When K₂BeGeTe₄ (space group I4̄) (+3% biaxial strain in the (001) plane) is calculated with r2SCAN meta-GGA, the volume per atom is 34.6 Å3/atom.
We ran HSE06 hybrid DFT on Cu₂CdI₄ (space group I4̄2m) and found that its volume per atom is 34.4 Å3/atom.
We ran r2SCAN meta-GGA on PdCuAl2 (space group P4/mmm) and found that its volume per atom is 13.6 Å3/atom.
When Ti₂Au₂NiCuZn₂ (space group P4̄m2) is calculated with DFT (PBEsol), the volume per atom is 14.3 Å3/atom.
We ran HSE06 hybrid DFT on Au₂CdSiSe₄ (space group I4̄2m) and found that its volume per atom is 25.4 Å3/atom.
When scandium monoselenide (space group P6₃mc) is calculated with rSCAN, the volume per atom is 27.2 Å3/atom. In experiments on ScSe (Fm-3m), the volume is 20.09 Å³/atom (diffraction).
We ran DFT (PBEsol) on LaYTa₂O₈ (space group C2) and found that its volume per atom is 12.8 Å3/atom.
We ran B1WC on TlAuI₂ (space group C2/m) and found that its volume per atom is 39.7 Å3/atom.
When lithium astatide (space group F4̄3m) is calculated with HISS, the volume per atom is 35.9 Å3/atom.
We ran HSE06 hybrid DFT on Rh₅Sn₃ (space group Cmmm) and found that its volume per atom is 15.8 Å3/atom.
When ordered In₀.₄Al₀.₆P₀.₄Sb₀.₆ (space group R3m) (at 1 GPa) is calculated with r2SCAN meta-GGA, the volume per atom is 27.4 Å3/atom.
We ran r2SCAN meta-GGA on Ca4N2ClI (space group P-6m2) (at 8 GPa) and found that its volume per atom is 18.7 Å3/atom.
When Y₃TaN₄ (space group Cmmm) is calculated with OFR2, the volume per atom is 13.0 Å3/atom.
When PdPt3S4 (space group Fmmm) is calculated with PET-OMAD-S (machine-learned potential), the volume per atom is 18.3 Å3/atom.
When ordered Hg₀.₄Zn₀.₆S (space group R3m) (+1% uniaxial strain along [11-20]) is calculated with r2SCAN meta-GGA, the volume per atom is 22.1 Å3/atom.
When ordered RuAl₀.₇₅In₂.₂₅ (space group P1) is calculated with SevenNet-l3i5 (machine-learned potential), the volume per atom is 21.5 Å3/atom.
When Au3GaSb2 (space group I4/mmm) is calculated with DFT (PBEsol), the volume per atom is 21.7 Å3/atom.
We ran PET-OMat-S+D3(BJ) (machine-learned potential) on fluorite-type strontium chloride (+2.4% biaxial strain in the (111) plane) and found that its volume per atom is 28.7 Å3/atom. As measured, unstrained SrCl2 (Fm-3m) has a volume of 28.30 Å³/atom (diffraction).
When MnZn₃Te₄ (space group P4̄2m) (-1.6% biaxial strain in the (110) plane) is calculated with r2SCAN meta-GGA, the volume per atom is 28.8 Å3/atom.
We ran PET-MAD-S 1.6 (machine-learned potential) on Ga2STe2 (space group Imm2) (at 2 GPa) and found that its volume per atom is 27.1 Å3/atom.
When AgTaCl₆ (space group R3̄) (at 1 GPa) is calculated with HISS, the volume per atom is 24.7 Å3/atom.
When ZnRhF₆ (space group R3̄) (+1.6% biaxial strain in the (0001) plane) is calculated with SevenNet-0 (machine-learned potential), the volume per atom is 13.7 Å3/atom.
We ran DFT (PBEsol) on KSbS (space group P2₁/m) and found that its volume per atom is 34.4 Å3/atom.
When HfSn₂O₆ (space group P3̄1m) (-1.2% uniaxial strain along [0001]) is calculated with DFT-LDA, the volume per atom is 11.8 Å3/atom.